DFT results

PbLuCuSe2S (Cmcm)
functional: DD-r2SCANH with spin-orbit coupling
theoretical Eg: 1.83 eV

rhombohedral Cs2Bi2GeTe5 (R3m, no. 160)
functional: HSE
theoretical Eg: 1.29 eV

orthorhombic BiCd2O2(AsO4) (Cmc21, no. 36)
functional: DD-r2SCANH with spin-orbit coupling
theoretical Eg: 4.67 eV

KYNi2Te4 (P4mm)
functional: r2SCAN+rVV10
theoretical Eg: 0.00 eV

tetragonal AgInGeSe4 (I-4, no. 82)
functional: HSE06 with spin-orbit coupling
theoretical Eg: 1.92 eV
expt.: AgInGeSe4 (tetragonal): band gap = 1.58 eV

BiF3 (P63cm)
functional: rev-vdW-DF2
theoretical Eg: 5.44 eV

spinel CdSc2Se4
functional: DD-r2SCANH with spin-orbit coupling
theoretical Eg: 1.47 eV

orthorhombic CaPbO3 (Cmcm, no. 63)
functional: HSE
theoretical Eg: 2.28 eV

Na2TiSe2S (Imm2)
functional: HSE
theoretical Eg: 2.18 eV

tetragonal Li2HgGeSe4 (I-42m, no. 121)
functional: HSE
theoretical Eg: 1.91 eV
expt.: Li2HgGeSe4 (orthorhombic, Pmn21): band gap = 2.27 eV

SmInO3 (P63cm)
functional: HSE
remark: 4f levels left out
theoretical Eg: 3.56 eV
expt.: SmInO3 (orthorhombic perovskite, Pnma): band gap = 4.12 eV (ceramic, diffuse reflectance spectroscopy)

rhombohedral HgCrF8 (R-3, no. 148)
functional: r2SCAN+rVV10
theoretical Eg: 0.65 eV

monoclinic Ca2TiGeO6 (P21/c, no. 14)
functional: DD-r2SCANH with spin-orbit coupling
theoretical Eg: 4.66 eV

CH3Cl (Cmc21)
functional: r2SCAN+D4
theoretical Eg: 6.10 eV

NiAsP (Cc)
functional: r²SCAN
theoretical Eg: 0.67 eV

orthorhombic La3SnSb (Cmmm, no. 65)
functional: r2SCAN+rVV10
theoretical Eg: 0.00 eV